Al1 Be1 Sb1 Te1 [R3m], temperature: 300 | Boltzmann equation in PET-MAD, on a structure that the potential relaxed and DFT didn't | mean lattice thermal conductivity at 300 K by the Boltzmann equation in a learned potential 31.27 W/(m K) | lattice thermal conductivity in its best direction at 300 K by the Boltzmann equation in a learned potential 35.12 W/(m K) | lattice thermal conductivity in its worst direction at 300 K by the Boltzmann equation in a learned potential 29.35 W/(m K) | ratio of the best direction's lattice thermal conductivity to the worst's at 300 K by the Boltzmann equation in a learned potential 1.20 | mean lattice thermal conductivity with one isotope of each element at 300 K by the Boltzmann equation in a learned potential 34.01 W/(m K) | mean width of the phonons, as a share of their frequency, at 300 K by the Boltzmann equation in a learned potential 0.59 %
lanthanum nitride (LaN) [Fm-3m], temperature: 300 | Boltzmann equation in PET-MAD, on a structure that the potential relaxed and DFT didn't | mean lattice thermal conductivity at 300 K by the Boltzmann equation in a learned potential 8.11 W/(m K) | lattice thermal conductivity in its best direction at 300 K by the Boltzmann equation in a learned potential 8.11 W/(m K) | lattice thermal conductivity in its worst direction at 300 K by the Boltzmann equation in a learned potential 8.11 W/(m K) | ratio of the best direction's lattice thermal conductivity to the worst's at 300 K by the Boltzmann equation in a learned potential 1.00 | mean lattice thermal conductivity with one isotope of each element at 300 K by the Boltzmann equation in a learned potential 8.11 W/(m K) | mean width of the phonons, as a share of their frequency, at 300 K by the Boltzmann equation in a learned potential 3.90 %
gallium nitride (GaN) [F-43m], temperature: 300 | Boltzmann equation in PET-MAD, on a structure that the potential relaxed and DFT didn't | mean lattice thermal conductivity at 300 K by the Boltzmann equation in a learned potential 219.95 W/(m K) | lattice thermal conductivity in its best direction at 300 K by the Boltzmann equation in a learned potential 219.95 W/(m K) | lattice thermal conductivity in its worst direction at 300 K by the Boltzmann equation in a learned potential 219.95 W/(m K) | ratio of the best direction's lattice thermal conductivity to the worst's at 300 K by the Boltzmann equation in a learned potential 1.00 | mean lattice thermal conductivity with one isotope of each element at 300 K by the Boltzmann equation in a learned potential 319.37 W/(m K) | mean width of the phonons, as a share of their frequency, at 300 K by the Boltzmann equation in a learned potential 0.15 % [measured: GaN (wurtzite, P63mc): thermal conductivity = 2 W/(cm K), or 200 W/(m K)]
yttrium oxide (Y<sub>2</sub>O<sub>3</sub>) [P-3m1], temperature: 300, grain: 20 | Boltzmann equation in PET-MAD, on a structure that the potential relaxed and DFT didn't | mean lattice thermal conductivity at 300 K by the Boltzmann equation in a learned potential 5.37 W/(m K) | lattice thermal conductivity in its best direction at 300 K by the Boltzmann equation in a learned potential 5.41 W/(m K) | lattice thermal conductivity in its worst direction at 300 K by the Boltzmann equation in a learned potential 5.28 W/(m K) | ratio of the best direction's lattice thermal conductivity to the worst's at 300 K by the Boltzmann equation in a learned potential 1.03 | mean lattice thermal conductivity with one isotope of each element at 300 K by the Boltzmann equation in a learned potential 5.38 W/(m K) | mean width of the phonons, as a share of their frequency, at 300 K by the Boltzmann equation in a learned potential 3.90 % [measured: Y2O3 (Ia-3): thermal conductivity = 12.8 W/(m K) (295 K)]
ordered Cs<sub>2</sub>Ga<sub>0.5</sub>Al<sub>0.5</sub>Sb<sub>2</sub> [Pnma], temperature: 300 | Boltzmann equation in PET-MAD, on a structure that the potential relaxed and DFT didn't | mean lattice thermal conductivity at 300 K by the Boltzmann equation in a learned potential 0.27 W/(m K) | lattice thermal conductivity in its best direction at 300 K by the Boltzmann equation in a learned potential 0.31 W/(m K) | lattice thermal conductivity in its worst direction at 300 K by the Boltzmann equation in a learned potential 0.23 W/(m K) | ratio of the best direction's lattice thermal conductivity to the worst's at 300 K by the Boltzmann equation in a learned potential 1.33 | mean lattice thermal conductivity with one isotope of each element at 300 K by the Boltzmann equation in a learned potential 0.27 W/(m K) | mean width of the phonons, as a share of their frequency, at 300 K by the Boltzmann equation in a learned potential 4.36 %
CaMg3Te4 [P-43m], temperature: 300 | Boltzmann equation in PET-MAD, on a structure that the potential relaxed and DFT didn't | mean lattice thermal conductivity at 300 K by the Boltzmann equation in a learned potential 5.54 W/(m K) | lattice thermal conductivity in its best direction at 300 K by the Boltzmann equation in a learned potential 5.54 W/(m K) | lattice thermal conductivity in its worst direction at 300 K by the Boltzmann equation in a learned potential 5.54 W/(m K) | ratio of the best direction's lattice thermal conductivity to the worst's at 300 K by the Boltzmann equation in a learned potential 1.00 | mean lattice thermal conductivity with one isotope of each element at 300 K by the Boltzmann equation in a learned potential 5.68 W/(m K) | mean width of the phonons, as a share of their frequency, at 300 K by the Boltzmann equation in a learned potential 1.14 %
Be5Se4S [R3m], temperature: 300 | Boltzmann equation in PET-MAD, on a structure that the potential relaxed and DFT didn't | mean lattice thermal conductivity at 300 K by the Boltzmann equation in a learned potential 66.13 W/(m K) | lattice thermal conductivity in its best direction at 300 K by the Boltzmann equation in a learned potential 77.59 W/(m K) | lattice thermal conductivity in its worst direction at 300 K by the Boltzmann equation in a learned potential 43.21 W/(m K) | ratio of the best direction's lattice thermal conductivity to the worst's at 300 K by the Boltzmann equation in a learned potential 1.80 | mean lattice thermal conductivity with one isotope of each element at 300 K by the Boltzmann equation in a learned potential 107.30 W/(m K) | mean width of the phonons, as a share of their frequency, at 300 K by the Boltzmann equation in a learned potential 0.23 %
As2 Ge1 K2 Mg4 [I4/mmm], temperature: 300 | Boltzmann equation in PET-MAD, on a structure that the potential relaxed and DFT didn't | mean lattice thermal conductivity at 300 K by the Boltzmann equation in a learned potential 4.42 W/(m K) | lattice thermal conductivity in its best direction at 300 K by the Boltzmann equation in a learned potential 5.80 W/(m K) | lattice thermal conductivity in its worst direction at 300 K by the Boltzmann equation in a learned potential 1.64 W/(m K) | ratio of the best direction's lattice thermal conductivity to the worst's at 300 K by the Boltzmann equation in a learned potential 3.54 | mean lattice thermal conductivity with one isotope of each element at 300 K by the Boltzmann equation in a learned potential 4.52 W/(m K) | mean width of the phonons, as a share of their frequency, at 300 K by the Boltzmann equation in a learned potential 1.43 %